Calculated properties

Calculations on Ga1 Mn1 O3 [P6_3/mmc, no. 194] with HSE06 yield a maximum site-projected spin moment of 3.862 Bohr magnetons.
With PET-OMat-S (machine-learned potential), we obtain for Br5 In2 K3 [I4/mmm, no. 139] a lowest ω_opt(Γ) (< 0 if imaginary) of 17.40 1/cm.
Calculations on SnSi4C5 [Imm2] with HSE06 yield a calculated bandgap energy of 1.69 eV.
Calculations on As2 K1 Mg2 Rb1 [P4mm, no. 99] with PBEsol+D3(BJ) yield a volume of 25.7 Å3/atom.
Calculations on NiCuIn4 [P4/mmm] (on the lattice of NiAgIn4) with WC yield a calculated bandgap energy of 0.00 eV.
With HSE06, we obtain for zirconium monotelluride [Pnma, no. 62] (in the unit cell of TiTe) a calculated bandgap energy of 0.00 eV.
Calculations on In7 Pb2 [P-31m, no. 162] with r²SCAN (remark: without LO-TO splitting) yield an ω_max(Γ) of 105 1/cm.
With HSE06, we obtain for Sr4Ag [Pm-3m] (remark: doubtful) a N(E) within ~0.2 eV of EF of 1.038 states/eV per atom.
With PBEsol, we obtain for Al2 P1 Sb1 [R3m, no. 160] a volume of 24.6 Å3/atom.
Calculations on Mg1 O2 Zn1 [P3m1, no. 156] with HSE06 yield a calculated bandgap energy of 3.35 eV. Measurements on Mg0.5Zn0.5O (alloy) find a band gap of 4.5 eV (film, metastable solid solution).
Calculations on As2 Mg1 Na2 Zn1 [P-4m2, no. 115] with B1WC yield a calculated bandgap energy of 1.08 eV.
Calculations on Cd3 Hg1 Se2 Te2 [P3m1, no. 156] with Stillinger-Weber (force field) yield a volume of 30.7 Å3/atom.
Calculations on Al6 As2 P3 Sb1 [Pmm2, no. 25] with HSE06 yield a calculated Eg^dir of 1.633 eV.
Calculations on TiW2C2 [Immm] (on the lattice of TiNb2C2) with SevenNet-0 (machine-learned potential) yield a lowest ω_opt(Γ) (< 0 if imaginary) of 70.45 1/cm.
Calculations on Al4 As3 Sb1 [P3m1, no. 156] with PET-OMat-S (machine-learned potential) yield a lowest ω_opt(Γ) (< 0 if imaginary) of 46.04 1/cm, an average κL at 300 K of 28.47 W/m·K, an in-plane (⊥ c) lattice thermal conductivity at 300 K of 33.74 W/m·K, a κL along the c axis at 300 K of 17.93 W/m·K and an average lattice thermal conductivity of the isotopically pure crystal at 300 K of 28.66 W/m·K.
Calculations on Cd2 Mg4 Se5 Te1 [P1, no. 1] with PBEsol yield a bulk modulus B0 of 46 GPa.
Calculations on RaAuOF [P4/nmm] with PET-MAD-S 1.6 (machine-learned potential) (remark: doubtful: it relaxed to a cell whose proportions differ from the given one's by over 8%) yield a lowest ω_opt(Γ) (< 0 if imaginary) of 23.04 1/cm.
Calculations on orthorhombic copper germanate [Pmma, no. 51] (ε_[010] = -0.5%, uniaxial) with r²SCAN+D3(BJ) (remark: not the ground state) yield a lowest ω_opt(Γ) (< 0 if imaginary) of 55.50 1/cm.
Calculations on Ag1 Y4 Zn1 [P4/mmm, no. 123] with HSE06 yield a lowest ω_opt(Γ) (< 0 if imaginary) of 54.56 1/cm.
Calculations on Cd2 Hg2 Te5 Zn1 [R3m, no. 160] with PET-OMat-S (machine-learned potential) yield a volume of 35.2 Å3/atom.
With GW (G0W0 from r²SCAN), we obtain for lithium aluminum selenide [I-42d, no. 122] a calculated bandgap energy of 4.59 eV. In the lab, LiAlSe2 (Pna21) shows a band gap of 3.6 eV (powder, optical band gap).
Calculations on ScAgGa [Amm2] with HSE06 yield a N(E) within ~0.4 eV of EF of 0.494 states/eV per atom.
With HSE06, we obtain for VW2MoSi8 [Pmmm] a calculated bandgap energy of 0.00 eV.
Calculations on Ag1 C1 Ir1 Sr2 [P4/mmm, no. 123] with LDA (remark: doubtful: it includes the strain energy of another functional's geometry) yield a ΔEf of -0.16 eV atom⁻¹.